DFT results

Crystal & Symmetry & Case & Method & Result & measured \\
\hline
Tl2AgTaS4 & C2 & - & DFT-HSE06 & calculated smallest valence-to-conduction band separation at the same k-point 3.04 eV & - \\
Sc3Nb2Si4 & P2_1/c & - & DFT-r2SCAN & calculated bandgap 0.0 eV & - \\
Sr2Co2O5 & P4/nbm & - & r2SCAN+U & calculated bandgap 1.6 eV & - \\
V6BeP & Pm-3 & - & DFT-PBE & magnetic moment per atom 0.0 Bohr magnetons per atom & - \\
Cs2NaLaP2 & P42/nmc & - & DFT-HSE06 & calculated smallest valence-to-conduction band separation at the same k-point 2.10 eV & - \\
CaCd2P2 & P-3m1 & - & DFT-HSE06 & calculated bandgap 1.6 eV & band gap = 1.58 eV (powder, photoluminescence) \\
KCoO2 & Ima2 & - & r2SCAN+U & V/N 15 Å^3/atom & KCoO2 (P4/nmm): volume = 14.36 Å³/atom (diffraction) \\
Co5Pd4H & I4/mmm & double counting: fixed, kelvin: 600 & PBEsol+DMFT at 600 K with a fixed double counting & proportion of states on the magnetic ions at the poorer edge of the DMFT band gap, defined as 0 if the gap is absent or set by a broad band 0.0 %; DMFT lasting moment m averaged over the Co sites 1.5 μ_B & - \\
EuGaCl3 & Cmcm & - & r2SCAN+rVV10 & ρ 4.05 g/cm^3; cohesion energy 3.83 eV atom⁻¹ & - \\
MnFeAsO6 & P4_2nm & - & r2SCAN+U & ρ 5.42 g/cm^3; E_compound − E_competing phases 20 meV per atom & - \\
YHfOsIr & P4mm & - & DFT-PBE & ρ 14.37 g/cm^3; E_compound − E_competing phases 82 meV per atom; cohesion energy 7.23 eV atom⁻¹; D(EF) 0.27 per eV per atom & - \\
MnPd4Cu3 & Im-3m & - & DFT-r2SCAN & ρ 10.23 g/cm^3; cohesion energy 4.17 eV atom⁻¹; D(EF) 0.23 per eV per atom & - \\
NaHoO2 & R-3m & - & PBEsol, fully quasi-harmonic & fully quasi-harmonic average linear thermal expansivity at 300 K using the PBEsol functional 17.0 ×10⁻⁶ K⁻¹ & - \\
MnFe2Se4 & I-4 & - & DFT-r2SCAN & ρ 4.65 g/cm^3; cohesion energy 3.74 eV atom⁻¹ & - \\
CuBe4Al & P6_3mc & - & DFT-r2SCAN & ρ 3.69 g/cm^3; E_compound − E_competing phases 12 meV per atom; cohesion energy 3.87 eV atom⁻¹; D(EF) 0.08 per eV per atom & - \\
LiCuNbO4 & C2/c & - & DFT (LDA) & magnetic moment per atom 0.0 Bohr magnetons per atom & - \\